Ti₃Pb (#194) was studied in EAM (force field), where its volume equals 22 Å³ per atom.
Experiment gives LiOH (P4/nmm) a volume of 9.08 Å³/atom (diffraction). Within LDA, lithium hydroxide (#129) is found to have a volume of 8 Å³ per atom.
Ta3VS10 (Pmm2) (at 1 GPa) was studied in PBE, where its volume equals 22 Å³ per atom.
KCo3Sn3 (Pmmn) was studied in PBE, where its volume equals 20 Å³ per atom.
Experimentally, Ba2LaNbO6 (C2/m) has a volume of 16.10 Å³/atom (diffraction). Within PET-OMAD-S (machine-learned potential), Ba₂LaNbO₆ (#12) is found to have a volume of 16 Å³ per atom.
In experiments on CuC2N2S2 (P-1), the volume is 17.25 Å³/atom (300 K, diffraction). CuC2N2S2 (P-1) was studied in vdW-DF-cx, where its volume equals 17 Å³ per atom.
Nb3Se2Te4 (P3m1) was studied in PBE+D3(BJ), where its volume equals 24 Å³ per atom.
Within LDA, GaSc₅N₆ (#164) is found to have a volume of 11 Å³ per atom.
Ta₂Nb₄CN₂ (#5) (uniaxial [001] strain of +0.5%) was studied in PBEsol, where its volume equals 13 Å³ per atom.
PdCd₃ (#221) (uniaxial [001] strain of +1.5%) was studied in vdW-DF2, where its volume equals 21 Å³ per atom.
Ga₇AlP₃As₅ (#8) (uniaxial [001] strain of -1.5%) was studied in GFN1-xTB (tight binding), where its volume equals 23 Å³ per atom.
Sn₇Si (#156) (+0.75% equibiaxial strain in (0001)) was studied in GFN1-xTB (tight binding), where its volume equals 33 Å³ per atom.
Within SevenNet-0 (machine-learned potential), Pb₂NbSnO₆ (#123) is found to have a volume of 14 Å³ per atom.
AgCuAl₄ (#123) was studied in PBE, where its volume equals 18 Å³ per atom.
As measured, NiMn (P4/mmm) has a volume of 11.89 Å³/atom (diffraction). NiMn (#166) was studied in PBEsol (remark: doubtful), where its volume equals 10 Å³ per atom.
Mg₂ZrTiO₆ (#123) (at 5 GPa) was studied in CHGNet 0.3.0 (machine-learned potential), where its volume equals 12 Å³ per atom.